DFT results

When trigonal Be3HgS2Se2 (space group #156) is calculated with SevenNet-0 (machine-learned potential) (remark: without LO-TO splitting), the top optical phonon is 599 cm-1.
We ran MACE-MPA-0 (machine-learned potential) on tetragonal intermetallic Zr2PtZn (space group #99) (remark: without LO-TO splitting) and found that its top optical phonon is 189 cm-1.
When orthorhombic Al4P2NSb (space group #25) is calculated with GGA-PBE (remark: without LO-TO splitting), the top optical phonon is 615 cm-1.
When tetragonal ordered Hg0.5Zn0.5S0.5Se0.5 (space group #123) is calculated with PET-OMat-S (machine-learned potential) (remark: without LO-TO splitting), the top optical phonon is 181 cm-1.
When trigonal rubidium platinum palladium carbide (Rb4PtPdC4) (space group #164) (+3% biaxial strain in the (0001) plane, other dimensions held) is calculated with PET-MAD-S 1.6 (machine-learned potential) (remark: without LO-TO splitting), the top optical phonon is 1803 cm-1.
We ran PET-MAD-S 1.6 (machine-learned potential) on rutile germanium oxide (space group #136) (at 12 GPa) (remark: without LO-TO splitting) and found that its top optical phonon is 903 cm-1. Experimentally, GeO2 (rutile-type, P42/mnm) at ambient pressure has a highest zone-centre phonon of 873 cm⁻¹ (300 K, micro-Raman spectroscopy).
When Sc2O3 (space group R-3c) (-3% uniaxial strain along [1-100]) is calculated with rigid-ion Morse (force field) (remark: without LO-TO splitting), the top optical phonon is 772 cm-1. When unstrained Sc2O3 (Ia-3) is measured, the highest zone-centre phonon is 669 cm⁻¹ (powder, Raman).
When cubic intermetallic Cu2AuSn (space group #216) is calculated with PET-OMat-S (machine-learned potential) (remark: without LO-TO splitting), the top optical phonon is 141 cm-1.
We ran PW91 on NaCl-type cerium monotelluride (remark: without LO-TO splitting) and found that its top optical phonon is 153 cm-1.
When CsCl-type RuTi is calculated with r²SCAN (remark: without LO-TO splitting), the top optical phonon is 231 cm-1.
When rhombohedral CdPbSeTe (space group #160) is calculated with r²SCAN (remark: without LO-TO splitting), the top optical phonon is 133 cm-1.
We ran GFN1-xTB (tight binding) on tetragonal ordered Ga0.5Al0.5P (space group #115) (remark: without LO-TO splitting) and found that its top optical phonon is 370 cm-1.
When monoclinic Ga2GeSiO7 (space group #8) is calculated with SevenNet-0+D3(BJ) (machine-learned potential) (remark: without LO-TO splitting), the top optical phonon is 1015 cm-1.
When orthorhombic indium gallium arsenide (In2GaAs3) (space group #44) (+2% biaxial strain in the (001) plane) is calculated with GGA-PBE (remark: without LO-TO splitting), the top optical phonon is 231 cm-1.
When trigonal Ca3SiS (space group #156) is calculated with GGA-PBEsol (remark: without LO-TO splitting), the top optical phonon is 330 cm-1.
We ran PET-MAD-S 1.6 (machine-learned potential) on hexagonal intermetallic GaZr (space group #187) (on the lattice of HfZr) (remark: without LO-TO splitting) and found that its top optical phonon is 150 cm-1.
We ran SevenNet-l3i5 (machine-learned potential) on tetragonal lead zirconium titanium oxide (Pb3ZrTi2O9) (space group #99) (remark: doubtful: it relaxed to a cell whose proportions differ from the given one's by over 8%; without LO-TO splitting) and found that its top optical phonon is 895 cm-1.
We ran MACE-MPA-0 (machine-learned potential) on hexagonal platinum silicide (Pt2Si3) (space group #194) (remark: without LO-TO splitting) and found that its top optical phonon is 326 cm-1.
We ran PET-MAD-S 1.6 (machine-learned potential) on cubic intermetallic LiAg3 (space group #221) (remark: without LO-TO splitting) and found that its top optical phonon is 301 cm-1.
When trigonal aluminum scandium indium nitride (AlScInN3) (space group #156) is calculated with GGA-PBE (remark: without LO-TO splitting), the top optical phonon is 646 cm-1.
We ran GGA-PBEsol on alpha-moly disilicide (at 3 GPa) (remark: without LO-TO splitting) and found that its top optical phonon is 445 cm-1. Measurements on MoSi2 (I4/mmm) at ambient pressure find a highest zone-centre phonon of 440 cm⁻¹ (Raman scattering).
We ran r2SCAN+D3(BJ)-ATM on Li4AsH (space group I41/a) (remark: without LO-TO splitting) and found that its top optical phonon is 965 cm-1.
When hexagonal ordered AlSe0.5S0.5 (space group #187) (+1.6% biaxial strain in the (0001) plane) is calculated with PET-OMat-S+D3(BJ) (machine-learned potential) (remark: without LO-TO splitting), the top optical phonon is 463 cm-1.
We ran GGA-PBEsol on 4H-Au (space group P63/mmc) (remark: without LO-TO splitting) and found that its top optical phonon is 148 cm-1.
When monoclinic PtHfS2Se2 (space group #10) is calculated with PBE+D3(BJ) (remark: without LO-TO splitting), the top optical phonon is 320 cm-1.
When TiS2 (space group P-3m1) (+3% biaxial strain in the (0001) plane) is calculated with PBE+D3(BJ) (remark: without LO-TO splitting), the top optical phonon is 354 cm-1.
When tetragonal ordered GaP0.5Sb0.5 (space group #115) (+3% biaxial strain in the (001) plane) is calculated with PET-OMAD-S (machine-learned potential) (remark: without LO-TO splitting), the top optical phonon is 306 cm-1.
When Cd6S5Se (space group P3m1) is calculated with PET-MAD-S 1.6 (machine-learned potential) (remark: without LO-TO splitting), the top optical phonon is 298 cm-1.
When Ti4AlN3 (space group P63/mmc) is calculated with PET-MAD-S 1.6 (machine-learned potential) (remark: without LO-TO splitting), the top optical phonon is 594 cm-1. When it is measured, the highest zone-centre phonon is 592 cm⁻¹ (300 K, Raman scattering).
We ran rev-vdW-DF2 on rhombohedral magnesium metastannate (MgSnO3) (space group #160) (+2% biaxial strain in the (0001) plane) (remark: without LO-TO splitting) and found that its top optical phonon is 628 cm-1.
When tetragonal ordered Ga0.8Al0.2P (space group #119) is calculated with PET-MAD-S 1.6 (machine-learned potential) (remark: without LO-TO splitting), the top optical phonon is 458 cm-1.
When monoclinic Ag2Si2O5 (space group #3) is calculated with SevenNet-0+D3(BJ) (machine-learned potential) (remark: without LO-TO splitting), the top optical phonon is 1115 cm-1.